With MS-B86bl, we obtain for the (100) surface of CdZnS2 (P-4m2) (17.7 Å film) a calculated smallest direct gap of 2.027 eV.
With HSE06+D3, we obtain for As2 S2 Se1 (P2_1/c) a calculated smallest direct gap of 2.047 eV.
Calculations on hafnium(IV) nitride (Hf3N4) (R-3m) with r2SCAN yield a calculated smallest direct gap of 1.917 eV. In experiments on Hf3N4 (I-43d), the band gap is 2.05 eV (soft X-ray absorption and emission spectroscopy).
With HSEsol+SOC, we obtain for a (10-11)-oriented film of Ge2 O6 Zr1 (about 12 Å thick (on the ordered crystal's own axes)) a calculated smallest direct gap of 4.970 eV.
Calculations on a free-standing 2D crystal of Ge2 Se1 Te1 (Pmc2_1) (1 layer) with GW (G0W0@r²SCAN) yield a calculated smallest direct gap of 1.593 eV.
Calculations on the (010) surface of Ga2Al2PSb3 (Cm) (10.5 Å film) with HSE06 yield a calculated smallest direct gap of 1.487 eV.
Calculations on C2 K1 Na1(010) (Pnma) (10.9 Å film) with r²SCAN+D3(BJ)-ATM yield a calculated smallest direct gap of 4.123 eV.
Calculations on the (11-20) surface of BiSF (P63mc) (6.0 Å film) with r²SCAN+rVV10 yield a calculated smallest direct gap of 2.572 eV.